Within PET-OMat-S (machine-learned potential), N2RuZr (P-6m2, no. 187) is found to have an average volume per atom of 11.1 Å³ per atom.

Within PET-OMat-S (machine-learned potential), HfO8TiV2 (Cmm2, no. 35) (ε_biax = -1% in the (010) plane) is found to have an average volume per atom of 10.8 Å³ per atom.

Within DFT-r2SCAN, La2LiNiSb4 (P-4m2, no. 115) (ε_biax = +2% in the (100) plane) is found to have an average volume per atom of 25.8 Å³ per atom.

Gd2Ni12As7 (P-6) was studied in PBE+U, where its average volume per atom equals 13.9 Å³ per atom.

Within EAM (force field), Al5W3 (P4/mmm, no. 123) is found to have an average volume per atom of 17.2 Å³ per atom.

Within rev-vdW-DF2, NbReS2Se2 (P-6m2, no. 187) (+2% axial strain in the [1-100] direction) is found to have an average volume per atom of 20.0 Å³ per atom.

CHf2N2Ti (P3m1, no. 156) (ε_biax = -0.5% in the (11-20) plane) was studied in SevenNet-l3i5 (machine-learned potential), where its average volume per atom equals 11.3 Å³ per atom.

TeSe5 (C2) (at 4.5 GPa) was studied in PBE+D3(BJ), where its average volume per atom equals 22.7 Å³ per atom.

As3Ga2In (C2221, no. 20) was studied in MACE-MPA-0 (machine-learned potential), where its average volume per atom equals 25.7 Å³ per atom.

FePd2Pt (Pmmm) (-0.8% uniaxial strain along [010]) was studied in EAM (force field), where its average volume per atom equals 13.8 Å³ per atom.

Ni (Fm-3m) was studied in AM05, where its average volume per atom equals 10.3 Å³ per atom. Experiment gives it a volume of 10.94 Å³/atom (293 K, diffraction).

Li2NbO6Ta (C2, no. 5) was studied in SevenNet-0 (machine-learned potential), where its average volume per atom equals 12.5 Å³ per atom.

Within DFT (LDA), AlHfN3Ti3 (P-3m1, no. 164) (+1.2% axial strain in the [0001] direction) is found to have an average volume per atom of 11.5 Å³ per atom.

Within DFT-PBEsol, wurtzite cadmium(II) telluride (P63mc, no. 186) (-0.5% axial strain in the [1-100] direction) is found to have an average volume per atom of 33.8 Å³ per atom. When unstrained CdTe (F-43m) is measured, the volume is 34.01 Å³/atom (diffraction).

Within DFT (LDA), TiSi (Cmmm) is found to have an average volume per atom of 13.8 Å³ per atom.

PbS5Sn4 (I4/mmm, no. 139) was studied in DFT-r2SCAN, where its average volume per atom equals 25.1 Å³ per atom.